WCo3Al2 (P4/mmm), (001) in-plane biaxial strain of -0.75%
functional: r2SCAN meta-GGA
a: 2.720 Å
c lattice constant: 9.428 Å
crystal density: 9.871 g/cc
mean nearest-neighbour distance: 2.453 Å
shortest Co–neighbor distance in the first coordination shell: 2.417 Å
maximum first-shell Co–neighbour separation r_max: 2.945 Å

MgInGa4S8 (F-43m), under uniaxial strain of -3% in the [111] direction
functional: r2SCAN meta-GGA
a: 10.36 Å
crystal density: 4.037 g/cc
mean nearest-neighbour distance: 2.443 Å
shortest Ga–neighbor distance in the first coordination shell: 2.449 Å
maximum first-shell Ga–neighbour separation r_max: 2.532 Å
avg. transverse strain εT: 0.895 %

GaAlB2Sb4 (Pmm2), (001) in-plane biaxial strain of +1%
functional: r2SCAN meta-GGA
a: 4.041 Å
unit-cell parameter b: 8.082 Å
c lattice constant: 5.799 Å
crystal density: 5.308 g/cc
mean nearest-neighbour distance: 2.434 Å
shortest Sb–neighbor distance in the first coordination shell: 2.373 Å

CaHN (Pnma)
functional: r2SCAN meta-GGA
a: 6.997 Å
unit-cell parameter b: 3.674 Å
c lattice constant: 5.275 Å
crystal density: 2.699 g/cc
mean nearest-neighbour distance: 1.480 Å

Zn2SiGeSe6 (R3), under uniaxial strain of +0.75% in the [0001] direction
functional: r2SCAN+D3(BJ)
a: 6.361 Å
c lattice constant: 18.82 Å
crystal density: 5.326 g/cc
mean nearest-neighbour distance: 2.397 Å
shortest Si–neighbor distance in the first coordination shell: 2.469 Å
maximum first-shell Si–neighbour separation r_max: 2.476 Å

corundum-type V2O3 (R-3c)
functional: r2SCAN meta-GGA
a: 4.973 Å
c lattice constant: 14.01 Å
crystal density: 4.976 g/cc
mean nearest-neighbour distance: 1.970 Å
shortest O–neighbor distance in the first coordination shell: 1.970 Å
maximum first-shell O–neighbour separation r_max: 2.065 Å
experiment: a = 4.94, c = 13.95 Å (D5_1 type (corundum)), density 4.84 g/cm³

Sb2S2Te (R3m)
functional: r2SCAN+rVV10
a: 4.026 Å
c lattice constant: 28.71 Å
crystal density: 5.379 g/cc
mean nearest-neighbour distance: 2.828 Å

1T-TiSe2 (P-3m1), +3.6% uniaxial strain along [11-20]
functional: r2SCAN+D3(BJ)
a: 3.548 Å
c lattice constant: 5.973 Å
crystal density: 5.141 g/cc
mean nearest-neighbour distance: 2.536 Å
shortest Ti–neighbor distance in the first coordination shell: 2.536 Å
maximum first-shell Ti–neighbour separation r_max: 2.567 Å
experiment: unstrained TiSe2 (CdI2 type, P-3m1): a = 3.541, c = 5.986 Å; unstrained TiSe2 (hexagonal, P-3m1): density 5.26 g/cm³

HgSnSe (Cmme), +1% biaxial strain in the (001) plane
functional: r2SCAN+rVV10
a: 5.970 Å
unit-cell parameter b: 6.067 Å
c lattice constant: 8.930 Å
crystal density: 8.179 g/cc
mean nearest-neighbour distance: 2.833 Å
shortest Hg–neighbor distance in the first coordination shell: 2.985 Å

SnCl3Br (Pmn2_1)
functional: r2SCAN+D3(BJ)
a: 7.776 Å
unit-cell parameter b: 6.702 Å
c lattice constant: 6.315 Å
crystal density: 3.077 g/cc
mean nearest-neighbour distance: 2.330 Å

fergusonite LuNbO4 (C2/c), -1% biaxial strain in the (001) plane
functional: HSE06 hybrid DFT
a: 6.917 Å
unit-cell parameter b: 10.75 Å
c lattice constant: 5.035 Å
crystal density: 7.814 g/cc
mean nearest-neighbour distance: 1.937 Å
shortest O–neighbor distance in the first coordination shell: 1.839 Å
experiment: LuNbO4 (C2/c): a = 6.981, b = 10.827, c = 5.041 Å (single crystal, single-crystal X-ray diffraction, on the paper's own axes)

Ga2Sc2AlN5 (R3m)
functional: r2SCAN meta-GGA
a: 3.048 Å
c lattice constant: 37.13 Å
crystal density: 5.442 g/cc
mean nearest-neighbour distance: 2.136 Å
shortest Ga–neighbor distance in the first coordination shell: 2.117 Å
maximum first-shell Ga–neighbour separation r_max: 2.151 Å

ilmenite-type MgSnO3 (R-3)
functional: HSE06 hybrid DFT
a: 5.256 Å
c lattice constant: 14.11 Å
crystal density: 5.639 g/cc
mean nearest-neighbour distance: 2.033 Å
experiment: a = 5.234 Å (rhombohedral)

ZrCl4 (I-42m)
functional: HSE06+D3
a: 5.646 Å
c lattice constant: 11.00 Å
crystal density: 2.208 g/cc
mean nearest-neighbour distance: 2.317 Å
shortest Cl–neighbor distance in the first coordination shell: 2.317 Å
maximum first-shell Cl–neighbour separation r_max: 2.317 Å
experiment: ZrCl4 (monoclinic, P2/c): density 2.803 g/cm³ (288 K)

MoW3 (Immm), +2% biaxial strain in the (010) plane
functional: r2SCAN meta-GGA
a: 3.227 Å
unit-cell parameter b: 4.403 Å
c lattice constant: 9.132 Å
crystal density: 16.57 g/cc
mean nearest-neighbour distance: 2.729 Å
shortest Mo–neighbor distance in the first coordination shell: 2.729 Å

Pb2SSe (C2/m), -3% biaxial strain in the (001) plane
functional: r2SCAN meta-GGA
a: 13.83 Å
unit-cell parameter b: 4.167 Å
c lattice constant: 7.644 Å
crystal density: 8.083 g/cc
mean nearest-neighbour distance: 2.969 Å
shortest S–neighbor distance in the first coordination shell: 2.941 Å

ZrTaNb2Ge2 (P4mm)
functional: r2SCAN meta-GGA
a: 3.792 Å
c lattice constant: 7.424 Å
crystal density: 9.383 g/cc
mean nearest-neighbour distance: 2.708 Å
average distance from Zr to its 5 nearest neighbors: 2.761 Å

K2Ag2ThS4 (C2/m), under uniaxial strain of +1.6% in the [100] direction
functional: HSE06 hybrid DFT
a: 15.39 Å
unit-cell parameter b: 4.175 Å
c lattice constant: 7.743 Å
crystal density: 4.692 g/cc
mean nearest-neighbour distance: 2.760 Å
shortest Ag–neighbor distance in the first coordination shell: 2.558 Å

Mg2SiO4 (P-3m1)
functional: r2SCAN meta-GGA
a: 5.939 Å
c lattice constant: 4.777 Å
crystal density: 3.202 g/cc
mean nearest-neighbour distance: 1.768 Å
experiment: Mg2SiO4 (olivine, Pnma): density 3.224 g/cm³

Rb5TlC2O6F2 (Pm)
functional: r2SCAN meta-GGA
a: 7.520 Å
unit-cell parameter b: 5.970 Å
c lattice constant: 7.550 Å
crystal density: 4.410 g/cc
mean nearest-neighbour distance: 1.981 Å
conventional unit-cell parameter β: 118.7 degrees

GaAl3As4 (Amm2)
functional: r2SCAN meta-GGA
a: 4.016 Å
unit-cell parameter b: 8.028 Å
c lattice constant: 11.34 Å
crystal density: 4.090 g/cc
mean nearest-neighbour distance: 2.456 Å

K2AuBr2Cl2 (Cmmm), (001) in-plane biaxial strain of -0.5%
functional: r2SCAN meta-GGA
a: 9.808 Å
unit-cell parameter b: 10.73 Å
c lattice constant: 4.177 Å
crystal density: 3.822 g/cc
mean nearest-neighbour distance: 2.702 Å
shortest K–neighbor distance in the first coordination shell: 3.231 Å

Li3MoO3F3 (R3)
functional: r2SCAN meta-GGA
a: 5.041 Å
c lattice constant: 13.87 Å
crystal density: 3.621 g/cc
mean nearest-neighbour distance: 1.883 Å
shortest Mo–neighbor distance in the first coordination shell: 1.745 Å
maximum first-shell Mo–neighbour separation r_max: 1.745 Å

BaTiNb2O8 (P-3m1), -1.5% uniaxial strain along [11-20]
functional: r2SCAN meta-GGA
a: 5.788 Å
c lattice constant: 7.071 Å
crystal density: 4.087 g/cc
mean nearest-neighbour distance: 1.920 Å
shortest Ti–neighbor distance in the first coordination shell: 1.940 Å
maximum first-shell Ti–neighbour separation r_max: 1.947 Å

Mg2Cd3Te5 (I-4m2)
functional: r2SCAN meta-GGA
a: 4.622 Å
c lattice constant: 32.45 Å
crystal density: 4.905 g/cc
mean nearest-neighbour distance: 2.815 Å
shortest Cd–neighbor distance in the first coordination shell: 2.837 Å
maximum first-shell Cd–neighbour separation r_max: 2.842 Å

MgZnSe2 (R-3m), (0001) in-plane biaxial strain of -1%
functional: DFT (PBEsol)
a: 3.757 Å
c lattice constant: 18.71 Å
crystal density: 5.394 g/cc
mean nearest-neighbour distance: 2.653 Å
shortest Mg–neighbor distance in the first coordination shell: 2.710 Å
maximum first-shell Mg–neighbour separation r_max: 2.710 Å

MgCdSeS (Pmm2), -2.25% biaxial strain in the (001) plane
functional: HSE06 hybrid DFT
a: 3.778 Å
unit-cell parameter b: 5.327 Å
c lattice constant: 7.886 Å
crystal density: 5.183 g/cc
mean nearest-neighbour distance: 2.659 Å
shortest Se–neighbor distance in the first coordination shell: 2.658 Å

Cu4MnSe4 (I-42m), at 4 GPa
functional: r2SCAN meta-GGA
a: 5.464 Å
c lattice constant: 11.10 Å
crystal density: 6.263 g/cc
mean nearest-neighbour distance: 2.382 Å
shortest Mn–neighbor distance in the first coordination shell: 2.448 Å
maximum first-shell Mn–neighbour separation r_max: 2.732 Å

AlGa3TiO8 (Cm), under 5 GPa pressure
functional: r2SCAN meta-GGA
a: 11.87 Å
unit-cell parameter b: 2.979 Å
c lattice constant: 9.397 Å
crystal density: 4.994 g/cc
mean nearest-neighbour distance: 1.849 Å
shortest Ti–neighbor distance in the first coordination shell: 1.893 Å

In2Si2O7 (C2/m)
functional: HSE06 hybrid DFT
a: 6.635 Å
unit-cell parameter b: 8.642 Å
c lattice constant: 4.715 Å
crystal density: 5.014 g/cc
mean nearest-neighbour distance: 1.714 Å
conventional unit-cell parameter β: 102.9 degrees
experiment: a = 6.626, b = 8.604, c = 4.707 Å (single crystal, 300 K, single-crystal X-ray diffraction, on the paper's own axes), density 5112 kg/m³

HfZrPtS6 (P3m1)
functional: r2SCAN+D3(BJ)
a: 3.608 Å
c lattice constant: 16.91 Å
crystal density: 5.722 g/cc
mean nearest-neighbour distance: 2.495 Å
shortest Hf–neighbor distance in the first coordination shell: 2.535 Å
maximum first-shell Hf–neighbour separation r_max: 2.536 Å

L12 Pt3Al, under uniaxial strain of -2.25% in the [111] direction
functional: r2SCAN meta-GGA
a: 3.879 Å
crystal density: 17.43 g/cc
mean nearest-neighbour distance: 2.716 Å
shortest Pt–neighbor distance in the first coordination shell: 2.716 Å
maximum first-shell Pt–neighbour separation r_max: 2.770 Å
avg. transverse strain εT: 0.711 %
experiment: unstrained Pt3Al (Cu3Au type, Pm-3m): a = 3.876 Å; unstrained Pt3Al (phase not stated): density 17.453 g/cm³ (X-ray)